When rhombohedral LaAlO3 (R-3c) is calculated with DFT (r2SCAN), the computed minimum vertical band gap is 4.606 eV. Experiment gives it a band gap of 5.6 eV (single crystal, optical measurement). We ran GW (G0W0@PBE) on c-BN ((001) plane strained biaxially by +2%, remaining dimensions unchanged) and found that its computed minimum vertical band gap is 10.61 eV. Measurements on BN (hexagonal (h-BN), P63/mmc) find a smallest direct gap of 6.4 eV (film, 300 K, photocurrent spectroscopy). When half-Heusler TiCoSb (F-43m) is calculated with GW (G0W0@PBE), the computed minimum vertical band gap is 2.078 eV. We ran HSE06@PBE on trigonal GaBP2 (P3m1) and found that its computed minimum vertical band gap is 1.861 eV. When tetragonal cadmium zinc selenide CdZnSe2 (P-4m2) (ε_[001] = -2%, uniaxial) is calculated with PBE+D3, the computed minimum vertical band gap is 0.825 eV. In the lab, unstrained CdZnSe2 (alloy, F-43m) shows a band gap of 2.1 eV (experimental value quoted from Adachi's 2009 compilation). When T2-MgAl2C2 (uniaxial [11-20] strain of -3%, laterally clamped) is calculated with DFT (PBEsol), the computed minimum vertical band gap is 2.788 eV. When antiperovskite Sr3NSb (Pm-3m) is calculated with HSE06@PBE, the computed minimum vertical band gap is 1.164 eV. When it is measured, the band gap is 1.15 eV (powder, diffuse reflectance). When the gallium arsenide GaAs ((001) plane strained biaxially by -3%, remaining dimensions unchanged) is calculated with hybrid DFT (HSE06), the computed minimum vertical band gap is 1.864 eV. Measurements on unstrained GaAs (cubic, F-43m) find a band gap of 1.42 eV (direct).